- NaFeP2O6F2 (P21/c): r²SCAN+U avg. Bader charge (Na) 0.91 e, avg. Bader charge (Fe) 2.09 e, avg. Bader charge (P) 3.91 e, avg. Bader charge (O) -1.52 e, avg. Bader charge (F) -0.84 e
- BaNiIrO6 (P312): r²SCAN+U magnitude of the Ir spin magnetic moment with spin-orbit coupling 0.95 Bohr magnetons, magnitude of the O spin magnetic moment with spin-orbit coupling 0.18 Bohr magnetons
- Ag2ZnSiO4 (I-4, No. 82): r2SCAN meta-GGA average volume of silver atoms by Bader partitioning 18.6 Å³, average volume of zinc atoms by Bader partitioning 10.0 Å³, average volume of silicon atoms by Bader partitioning 2.8 Å³, average volume of oxygen atoms by Bader partitioning 13.3 Å³
- Y2PdPtIn4 (Amm2, No. 38): r2SCAN meta-GGA hyperbolic bandwidth 0.00 eV, mean interband ε″ (800–2500 nm) 29
- Y6PaO12 (R-3): r2SCAN meta-GGA saturation magnetization 0.043 T, spin polarization of the density of states at the Fermi level -95 %
- YZn2Al2 (I4/mmm, No. 139): r2SCAN meta-GGA shear modulus G 56.9 GPa, Young modulus 141 GPa, Poisson's ratio ν 0.24, ρ_calc 5.01 g/cm³, bulk modulus 89.3 GPa, AU 0.30
- TlCaMnCl5 (C2/c, No. 15): r²SCAN+U+rVV10 shifted to the HSE06 gap refractive index at 589 nm at 25° to the c axis 1.77, refractive index at 589 nm for light polarized at 47° to a 1.80, refractive index along the b axis at 589 nm 1.81
- KCuZnF6 (Imma): r²SCAN shifted to the HSE06 gap refractive index along the a axis at 589 nm 1.75, refractive index along the b axis at 589 nm 1.78, refractive index nc at 589 nm 1.75
- YSc4In5 (P4/mmm, No. 123): r2SCAN meta-GGA ΔHf -0.55 eV per atom
- BaCu2Ag (R-3m, No. 166): r2SCAN meta-GGA intensity reflection coefficient at 450 nm 51 %, intensity reflection coefficient at 550 nm 49 %, intensity reflection coefficient at 633 nm 58 %, intensity reflection coefficient at 650 nm 58 %
- RhCu3 (C2/m): r2SCAN meta-GGA ωp 5.11 eV, rms band velocity at the Fermi level 4.89 ×10⁵ m/s, electrical resistivity times electron MFP 9.98 ×10⁻¹⁶ Ω m², plasma frequency along the direction where it is lowest 4.13 eV, largest intraband plasma frequency 5.90 eV, ρλ along the most favorable axis 7.18 ×10⁻¹⁶ Ω m²
- CoSn(BO3)2 (R-3, No. 148): HSE06 hybrid DFT computed bandgap energy 4.47 eV
- Tl2V3Br8 (C2/m, No. 12): r²SCAN+U+rVV10 saturation magnetization 0.088 T
- Ba3In2Si3 (Cmcm, No. 63): r2SCAN meta-GGA shear modulus G 21.9 GPa, Young modulus 53.9 GPa, Poisson's ratio ν 0.23, ρ_calc 4.98 g/cm³, bulk modulus 32.7 GPa, AU 0.80
- Sn3SbTe2 (Immm): r²SCAN+rVV10 Sn–Sb nearest-neighbor distance 3.04 Å, Sn–Te nearest-neighbor distance 3.10 Å
- Y2MgFe (P4/mmm, No. 123): r2SCAN meta-GGA average volume of yttrium atoms by Bader partitioning 20.0 Å³, average volume of magnesium atoms by Bader partitioning 29.0 Å³, average volume of iron atoms by Bader partitioning 29.4 Å³
- MgInAlTe4 (I-4, No. 82): HSE06 hybrid DFT computed smallest valence-to-conduction band separation at the same k-point 2.38 eV, computed band gap with SOC 1.90 eV, computed smallest same-k valence-to-conduction gap with SOC 2.08 eV
- Ag3PtRh3O8 (C2/m): r2SCAN meta-GGA C46 2.1 GPa
- Mg2Pd5Bi (Pbam, No. 55): r2SCAN meta-GGA avg. Bader charge (Mg) 1.61 e, avg. Bader charge (Pd) -0.69 e, avg. Bader charge (Bi) 0.22 e
- pyrite-type MgSe2: r²SCAN shifted to the HSE06 gap threshold energy for direct absorption of 10 per micrometer 3.18 eV, α_direct at λ = 589 nm 0.00 per μm, ideal solar cell efficiency for a 0.5 μm thick absorber with direct absorption only 3.4 %
- K6BaI8 (Fm-3m, No. 225): r²SCAN+rVV10 energy separation between the two highest valence bands 0.00 eV
- HgC12N6H8Br2 (P-1, No. 2): r²SCAN+rVV10 DOS effective mass md* of the conduction band 5.0 m₀, NC (300 K) 2.8e+20 cm^-3, energy difference between the first and second conduction bands 0.37 eV, hole effective mass mp* 2.1 m₀, effective hole mass for density of states calculations 3.6 m₀, valence band effective density of states Nv at room temperature 1.7e+20 cm^-3
- Y12Ni5In (Immm, No. 71): r2SCAN meta-GGA distance between nearest nickel atoms 2.43 Å, Y–Ni nearest-neighbor distance 2.67 Å, Y–In nearest-neighbor distance 3.36 Å
- La2OSe2 (P2_1/c, No. 14): r2SCAN meta-GGA bulk modulus divided by modulus of rigidity 2.24, longitudinal sound velocity vL 4.38 km/s, S-wave velocity VS 2.32 km/s, average sound velocity 2.59 km/s, θ_Debye 264 K, minimum lattice contribution to the thermal conductivity 0.59 W/m-K
- ZrTi2Rh (Immm, No. 71): r2SCAN meta-GGA intensity reflection coefficient at 450 nm 52 %, intensity reflection coefficient at 550 nm 60 %, intensity reflection coefficient at 633 nm 62 %, intensity reflection coefficient at 650 nm 63 %
- Ti2VTe6 (C2/m, No. 12): r²SCAN+rVV10 Ti 3d PDOS at EF (states/eV/Ti atom) 0.31, V 3d PDOS at EF (states/eV/V atom) 0.75, Te 5s PDOS at EF (states/eV/Te atom) 0.006, Te 5p PDOS at EF (states/eV/Te atom) 0.21
- Ba3Ga2N4 (C2/c): r²SCAN shifted to the HSE06 gap computed onset energy in excess of the band gap Eg 0.25 eV, threshold energy for direct absorption of 10 per micrometer 2.93 eV, α_direct at λ = 589 nm 0.00 per μm, ideal solar cell efficiency for a 0.5 μm thick absorber with direct absorption only 8.6 %
- Mg2Ag2Ga (C2/m, No. 12): r2SCAN meta-GGA average volume of magnesium atoms by Bader partitioning 6.9 Å³, average volume of silver atoms by Bader partitioning 26.5 Å³, average volume of gallium atoms by Bader partitioning 24.0 Å³
- SrLa2Zn6 (P6/mmm, No. 191): r2SCAN meta-GGA avg. Bader charge (Sr) 1.33 e, avg. Bader charge (La) 1.36 e, avg. Bader charge (Zn) -0.68 e
- La6Co2Al (Immm, No. 71): r2SCAN meta-GGA hyperbolic bandwidth 0.00 eV, mean interband ε″ (800–2500 nm) 50
- NaClO4 (Pnma, No. 62): r2SCAN meta-GGA volume 12.7 Å^3/atom; vs measured: NaClO4 (Cmcm): volume = 13.58 Å³/atom (diffraction)
- HfZrAs2Se2 (Imm2): r2SCAN meta-GGA real relative permittivity (n² − k²) at 633 nm 6.4, imaginary relative permittivity (2nk) at 633 nm 14